First-principles data

| crystal | space group | system | functional | remark | result | lab value |
|---|---|---|---|---|---|---|
| Pb2SnZnTe4 | P4/mmm | at 4 GPa | r²SCAN | - | average DOS within approximately ±0.2 eV of the Fermi level 0.168 states/eV per atom | - |
| wurtzite InN | P63mc | +1.5% shear strain between [11-20] and [1-100] | r²SCAN | doubtful: the gap is so narrow that the bands may be crossed or inverted | computed Eg 0.0 eV | unstrained InN (wurtzite, P63mc): band gap 0.7 eV (298 K, approximate) |
| monoclinic C₅H₄Br₂OS₂ | C2/c | - | rVV10 | - | average volume per atom 15 A^3/atom | volume 15.00 Å³/atom (100 K, diffraction) |
| tetragonal Al₄Cr | I4/m | - | HSE06 | - | computed Eg 0.0 eV | - |
| rhombohedral Be₂Mg₃Se₂Te₃ | R3m | +1% biaxial strain in the (0001) plane | HSE06 | - | electron effective mass m* 0.24 m₀ | - |
| rhombohedral Al₃S₂ | R3̄m | - | MS2 | - | average volume per atom 17 A^3/atom | - |
| monoclinic PdPt₅Te₁₂ | C2/m | - | LDA | - | average DOS within approximately ±0.4 eV of the Fermi level 0.381 states/eV per atom | - |
| PtRhNiAl3 | P4mm | - | r2SCAN+rVV10 | - | average volume per atom 13 A^3/atom | - |